{"formula": "LiSrBiS", "sg": "P4/nmm", "case": "no spin", "xc": "DFT (r2SCAN)", "density [g/cm³]": 5.53, "cohesive energy [eV/atom]": 3.45, "states at Fermi level [per eV per atom]": 0.10}
{"formula": "Li₂Ca₃Sb₄", "sg": "P2₁/c", "xc": "r²SCAN+rVV10", "volume [Å³/atom]": 26.7}
{"formula": "LiAuI₂", "sg": "P3₂21", "xc": "r²SCAN+rVV10", "magnetic moment [μB/atom]": 0.00}
{"formula": "TlLaO₂Cl₂", "sg": "P4mm", "xc": "r²SCAN+rVV10", "magnetic moment [μB/atom]": 0.00}
{"formula": "K2Li3FeS4", "sg": "C222", "xc": "DFT (r2SCAN)", "density [g/cm³]": 2.25, "energy above competing phases [meV/atom]": -16, "cohesive energy [eV/atom]": 3.62}
{"formula": "LiTiCrH₇", "sg": "P1", "xc": "the learned potential PET-OMATPES, at its own relaxed structure and not DFT's", "volume, as a learned potential alone relaxes it [Å³ per atom]": 7.15, "formation energy, as a learned potential alone relaxes it [eV per atom]": -0.198, "energy above rivals, as a learned potential alone relaxes it [meV per atom]": 87}
{"formula": "Lu₃O₄F", "sg": "R3̄m", "xc": "DFT (PBE)", "theoretical least direct gap [eV]": 3.78}
{"formula": "AcNi₂Sn₂", "sg": "C2/m", "xc": "DFT (r2SCAN)", "density [g/cm³]": 8.89, "energy above competing phases [meV/atom]": 6, "cohesive energy [eV/atom]": 4.40, "states at Fermi level [per eV per atom]": 0.76}
{"formula": "TiFeBe₄", "sg": "Cmmm", "xc": "DFT (r2SCAN)", "magnetic moment [μB/atom]": 0.17}
{"formula": "BaCu₂Cl₆", "sg": "P2₁", "xc": "r²SCAN+rVV10", "magnetic moment [μB/atom]": 0.00}
{"formula": "cubic perovskite SrCoO3", "sg": "Pm-3m", "case": "element: Li", "xc": "the filling of voids (a learned potential's choice of filling)", "Li atoms taken up per formula unit": 1}
{"formula": "MgCr₅SeS₇", "sg": "R3m", "xc": "DFT (r2SCAN)", "volume [Å³/atom]": 18.9}
{"formula": "Ni₃Pt₂O₈", "sg": "C2/m", "xc": "r²SCAN+U", "magnetic moment [μB/atom]": 0.00}
{"formula": "NdIr₂B₂", "sg": "Fddd", "xc": "DFT (PBE)", "shear modulus [GPa]": 52, "Young's modulus [GPa]": 143}
{"formula": "NaLiTiO₃", "sg": "C2", "xc": "hybrid DFT (HSE06)", "volume [Å³/atom]": 9.9}
{"formula": "LiYVO₄", "sg": "P4/nmm", "xc": "r²SCAN+U", "volume [Å³/atom]": 11.0}
{"formula": "Tl₂Ca₂O₅", "sg": "Cmcm", "xc": "DFT (r2SCAN)", "magnetic moment [μB/atom]": 0.00}
{"formula": "MgNi₃B₂", "sg": "P6/mmm", "xc": "DFT (r2SCAN)", "volume [Å³/atom]": 10.1}
{"formula": "K₃Mg₂PCl₄", "sg": "R3̄m", "xc": "G0W0@r²SCAN, before the exciton", "theoretical band gap by G0W0, before the exciton [eV]": 4.22}
{"formula": "monoclinic NiP₂", "xc": "DFT (r2SCAN)", "formation energy [eV/atom]": -0.42, "measured": "formation enthalpy = -129.3 kJ/mol (298 K, relative to white phosphorus)"}
{"formula": "KAu", "sg": "Pm3̄m", "xc": "rev-vdW-DF2", "density [g/cm³]": 6.54, "energy above competing phases [meV/atom]": 15, "states at Fermi level [per eV per atom]": 0.04}
{"formula": "iridarsenite (IrAs₂)", "xc": "DFT (PBE)", "volume [Å³/atom]": 18.0, "measured": "volume = 17.34 Å³/atom (diffraction)"}
{"formula": "CoMn₂Fe₃O₈", "sg": "R3̄m", "xc": "r²SCAN+U", "density [g/cm³]": 5.01, "energy above competing phases [meV/atom]": 53}
{"formula": "Na₃Li₄Ca₄Bi₅", "sg": "I4̄", "case": "temperature: 300, doping: 20", "xc": "r²SCAN with spin-orbit coupling", "conductivity mass with 10²⁰ electrons per cm³ at 300 K [mₑ]": 0.39, "peak power factor with electrons at 300 K for 10 fs [μW/(cm K²)]": 8.4, "peak power factor with electrons at 300 K for 10 fs along the best axis [μW/(cm K²)]": 8.9, "conductivity mass with 10²⁰ holes per cm³ at 300 K [mₑ]": 1.87, "peak power factor with holes at 300 K for 10 fs [μW/(cm K²)]": 12.5, "peak power factor with holes at 300 K for 10 fs along the best axis [μW/(cm K²)]": 13.1}